crystal	symmetry	case	expt.	theory	remark	result
GeS(11-20) slab	R3m	11.3 Å thin film	GeS (orthorhombic (GeS-type, Pnma)): ionisation energy = 5.7 eV (photoemission)	PBEsol	-	IP 4.8 eV
Nb$_{2}$CN(11-20) slab	P3m1	9.9 Å thin film	-	PBE	-	average distance from each atom to its closest neighbor 2.022 Å; separation of the film's two opposite outermost atomic planes 8.288 Å; shortest nearest-neighbor distance 1.977 Å
In3Al2PAs4	R3m	(11-20) surface, 6.3 Å film	-	PBEsol	-	calculated E$_{g}$^dir 0.582 eV
ordered Hg$_{0.5}$Zn$_{0.5}$S$_{0.5}$Se$_{0.5}$(11-20) slab	P3m1	8.1 Å thin film	-	WC	-	CBM depth below vacuum 4.5 eV
Y$_{2}$Sc$_{2}$InN$_{5}$(110) slab	I4mm	9.4 Å thin film	-	PBEsol	-	average distance from each atom to its closest neighbor 2.225 Å; separation of the film's two opposite outermost atomic planes 7.149 Å; shortest nearest-neighbor distance 2.128 Å
VPt$_{2}$Si$_{3}$	Pmc2$_{1}$	neutral Pt vacancy (Vac$_{Pt}$) (next to 2 Pt, 5 Si and 3 V), cell size N$_{atoms}$ = 24	-	r²SCAN	-	density of states N(E) averaged over approximately E$_{F}$ ± 0.4 eV 0.350 states/eV per atom
WMo$_{2}$S$_{6}$	Cm	2D sheet, 2L	-	HSE06@PBE	doubtful	CBM depth below vacuum 3.7 eV
FeNiAs$_{4}$	R-3m	-	-	LAK	-	density of states N(E) averaged over approximately E$_{F}$ ± 0.4 eV 0.518 states/eV per atom